Calculated properties

At the DFT (r2SCAN) level, orthorhombic Sr₇Pt₃ (Pnma) shows a volume of 34.9 Å³ per atom. In experiments on Sr7Pt3 (Pnma), the volume is 34.24 Å³/atom (diffraction).
According to DFT (r2SCAN), rhombohedral Rb₂GaTe₃O₁₂ (R-3m) has a volume of 14.3 Å³ per atom.
According to r²SCAN+rVV10, orthorhombic TaPtSe₅ (Cmcm) has a volume of 22.7 Å³ per atom.
At the r²SCAN+rVV10 level, monoclinic Cu₂Al₂Te₃Se (C2) shows a volume of 25.5 Å³ per atom.
According to DFT (r2SCAN), SrHfO3 (P4mm) has a volume of 14.0 Å³ per atom.
At the DFT (r2SCAN) level, tetragonal CaPtN (P4₂/mmc) shows a volume of 16.8 Å³ per atom.
According to r²SCAN+rVV10, TlS2O6F2 (P-3) has a volume of 15.5 Å³ per atom.
According to r²SCAN+rVV10, tetragonal NpNTe (P4/nmm) has a volume of 19.5 Å³ per atom.
At the DFT (r2SCAN) level, trigonal Rb₂Sn(PO₄)₂ (P-3) shows a volume of 16.1 Å³ per atom.
At the r²SCAN+rVV10 level, orthorhombic LiHI (Immm) shows a volume of 26.0 Å³ per atom.
At the r²SCAN+U level, monoclinic Li₆NiCo(CO₃)₂(PO₄)₂ (Pm) shows a volume of 10.0 Å³ per atom.
At the r²SCAN+rVV10 level, Ra6Po5 (C2/m) shows a volume of 53.3 Å³ per atom.
At the r²SCAN+U+rVV10 level, triclinic RbTlCuBr₆ (P1) shows a volume of 32.9 Å³ per atom.
At the DFT (r2SCAN) level, tetragonal CaGa₂Al₂ (P4/nmm) shows a volume of 20.1 Å³ per atom. In the lab, CaGa2Al2 (I4/mmm) shows a volume of 20.16 Å³/atom (diffraction).
According to DFT (r2SCAN), rhombohedral Sc₂MnAl₃ (R-3m) has a volume of 17.7 Å³ per atom.
According to DFT (r2SCAN), tetragonal NiAu₄Zn₅ (P4/mmm) has a volume of 14.8 Å³ per atom.